{"compound": "GeMoSi", "space_group": "I4mm, No. 107", "system": "neutral Ge_Si center, supercell size: 27 atoms", "method": "PBE", "N(E) within ~0.4 eV of EF [states/eV per atom]": 0.197}
{"compound": "Pb4S2SeTe", "space_group": "Pmmm, No. 47", "method": "SevenNet-0 (machine-learned potential)", "E_form [eV per atom]": -0.48}
{"compound": "CdTe2Zn", "space_group": "P3m1, No. 156", "method": "PBEsol+D3(BJ)", "theoretical largest gap near EF [eV]": 0.627, "theoretical E_LUMO − E_HOMO [eV]": 0.627}
{"compound": "O3PdSr2", "space_group": "Immm, No. 71", "system": "neutral Pd_i center, 30-atom supercell, elemental reference states", "method": "optB86b-vdW", "remark": "doubtful: it includes the strain energy of another functional's geometry", "defect formation enthalpy ΔHf [eV]": 3.42}
{"compound": "GeO4Si", "space_group": "I-4, No. 82", "system": "B_Si center, on 1 of 5 sublattice sites", "method": "PBE", "theoretical largest gap near EF [eV]": 4.126, "theoretical E_LUMO − E_HOMO [eV]": 0.000}
{"compound": "Bi2Sb2SeTe5", "space_group": "Cm, No. 8", "method": "PBE+D3(BJ)", "lattice parameter a [Å]": 7.434, "cell parameter along the b axis [Å]": 4.292, "unit-cell edge length c [Å]": 19.95}
{"compound": "MoS2Se2W", "space_group": "Pm, No. 6", "method": "GLLB-SC", "theoretical direct gap Eg,dir [eV]": 1.675, "expt.": "MoS2Se2W (alloy, P63/mmc): optical gap 1.74 eV (nanostructure, UV-Vis absorbance)"}
{"compound": "NV(110) surface", "space_group": "F-43m, No. 216", "system": "13.8 Å thick film", "method": "r2SCAN+rVV10", "theoretical band-gap energy [eV]": 0.00, "expt.": "bulk NV (NaCl type, Fm-3m): band gap 0 eV (a metal, no gap)"}
{"compound": "AsBeGeP", "space_group": "R3m, No. 160", "method": "MACE-MPA-0 (machine-learned potential)", "volume per atom [Å³/atom]": 18.9}
{"compound": "HfOS(001) surface", "space_group": "P2_13, No. 198", "system": "8.4 Å thick film", "method": "HSE06@PBE", "theoretical band-gap energy [eV]": 3.31}
{"compound": "zinc-blende GeSi(110) surface", "space_group": "F-43m, No. 216", "system": "hydrogen-terminated film, 15.9 Å thick", "method": "PBEsol", "ionization potential [eV]": 4.36}
{"compound": "Al2Li3Pd3", "space_group": "Pmm2, No. 25", "system": "neutral O_i center, 32-atom supercell, elemental reference states", "method": "PBE", "defect formation enthalpy ΔHf [eV]": -4.44}